Simulation summary

Task: estimate the r²SCAN with spin-orbit coupling result for Na2AuAs (space group P3121).
Answer: CBM spin splitting (r2SCAN) 3 meV, r²SCAN conduction-band-edge Rashba constant 0.19 eV Å, fraction of the CBM spin texture along a single axis (r2SCAN) 52 %, r2SCAN overall share of conduction-band-edge spins along a single axis 43 % and valley splitting at the valence band maximum (r2SCAN) 0.000 meV

Task: estimate the r²SCAN result for Fe5Rh3O12 (space group P1).
Answer: highest magnetic moment on any atom 3.77 μ_B, volume magnetization μ_0M 0.28 T and energy of the lowest non-ferromagnetic order relative to the ferromagnetic state -129 meV per magnetic atom

Task: estimate the r²SCAN+U result for MnFeO2 (space group Pmc2_1).
Answer: calculated band gap 0.25 eV

Q: What does r²SCAN give for BaTh2SeS4 (space group I4/mcm)?
A: The volume is 26.7 Å³/atom.

Task: estimate the PBE result for KHgAs (space group P6_3/mmc).
Answer: magnetization M 0.00 μ_B/atom

Q: What does r²SCAN+rVV10 give for CeAcF6 (space group P2_1/m)?
A: The density is 6.94 g/cc, the energy relative to competing phases is 24 meV/atom and the energy of cohesion is 6.20 eV atom⁻¹.

Q: What does PBE with spin-orbit coupling in second variation give for Mn3FeSb4 (space group Cmce)?
A: The MAE per unit volume K (PBE) is 0.02 MJ/m³, the magnetocrystalline anisotropy energy per magnetic atom (PBE) is 0.004 meV and the PBE orbital magnetic moment of the most magnetic atom is 0.047 μ_B.

Task: estimate the PBE result for Pb3GeO5 (space group P2_1).
Answer: E_f -1.29 eV atom⁻¹

Q: What does r²SCAN give for KClO4 (potassium perchlorate) (space group Cmcm)?
A: The magnetization M is 0.00 μ_B/atom.

Task: estimate the r²SCAN+U result for Ac2NiCrO6 (space group I4/m).
Answer: density 8.95 g/cc and energy relative to competing phases -20 meV/atom

Q: What does r²SCAN+U give for CrTi2O5 (space group Cmcm)?
A: The magnetization M is 0.50 μ_B/atom.

Q: What does r²SCAN give for CaZrF6 (calcium hexafluorozirconate) (space group Cmme)?
A: The calculated smallest direct band-gap energy E_g,dir is 7.10 eV.

Q: What does r²SCAN+rVV10 give for NaAgTe (space group F-43m)?
A: The volume is 26.6 Å³/atom.

Task: estimate the r²SCAN result for Na2Ni2O4I (space group C2/m).
Answer: volume 14.8 Å³/atom

Task: estimate the r²SCAN+rVV10 result for BaIn2As2 (space group P2/m).
Answer: volume 29.5 Å³/atom

Task: estimate the HSE06 result for KSrCl3 (space group R-3).
Answer: calculated band gap 6.73 eV

Task: estimate the r²SCAN+rVV10 result for CuMn2O4 (copper manganite) (space group Imma).
Answer: volume 10.5 Å³/atom
Experiment gives CuMn2O4 (Fd-3m) a volume of 10.25 Å³/atom (diffraction).

Q: What does r²SCANh give for SrCdBiH (space group R-3m)?
A: The E_f is -0.51 eV atom⁻¹.

Task: estimate the r²SCAN+U result for Y5Fe2O12 (space group C2).
Answer: magnetization M 0.37 μ_B/atom

Task: estimate the r²SCAN+rVV10 result for Cs4AuSbCl10 (space group I4/mmm).
Answer: volume 34.8 Å³/atom

Q: What does r²SCAN give for alpha-silver(II) fluoride?
A: The G is 20 GPa and the Young's modulus E is 55 GPa.

Task: estimate the r²SCAN result for Ba2Ni3 (space group P-3m1).
Answer: volume 27.8 Å³/atom

Task: estimate the r²SCAN result for Re6SiB2 (space group Pbcn).
Answer: calculated band gap 0.00 eV

Task: estimate the r²SCAN+rVV10 result for Ba2NiWO6 (barium nickel tungstate) (space group Fm-3m).
Answer: highest magnetic moment on any atom 1.67 μ_B, volume magnetization μ_0M 0.00 T and energy of the lowest non-ferromagnetic order relative to the ferromagnetic state -22 meV per magnetic atom
In experiments on it, the ordered moment is 2.3 μB (perovskite, for Ni, neutron diffraction).

Task: estimate the r²SCAN+U result for Ba4Fe4O9 (space group Cmm2).
Answer: highest magnetic moment on any atom 3.90 μ_B, volume magnetization μ_0M 0.00 T and energy of the lowest non-ferromagnetic order relative to the ferromagnetic state -182 meV per magnetic atom

Task: estimate the optB86b-vdW result for TlBiF4 (space group I41/amd).
Answer: density 7.69 g/cc and energy relative to competing phases 67 meV/atom

Q: What does r²SCAN+rVV10 give for TeO2 (tellurium dioxide) (space group P4_2/ncm)?
A: The volume is 17.1 Å³/atom.
In experiments on TeO2 (P41212), the volume is 14.66 Å³/atom (diffraction).

Task: estimate the r²SCAN+rVV10 result for Ba3CrSbO3 (space group P6_3/m).
Answer: calculated smallest direct band-gap energy E_g,dir 2.04 eV

Task: estimate the r²SCAN+U result for Ni5O6 (space group C2/m).
Answer: highest magnetic moment on any atom 1.66 μ_B and energy of the lowest non-ferromagnetic order relative to the ferromagnetic state -46 meV per magnetic atom

Task: estimate the r²SCAN+rVV10 result for SbAsS3 (space group P21/c).
Answer: volume 25.1 Å³/atom

Task: estimate the r²SCAN result for MnThSe3 (space group Cmcm).
Answer: E_f -1.59 eV atom⁻¹

Q: What does PBE give for Hf3Ta2N3 (space group I4/mmm)?
A: The E_f is -1.24 eV atom⁻¹.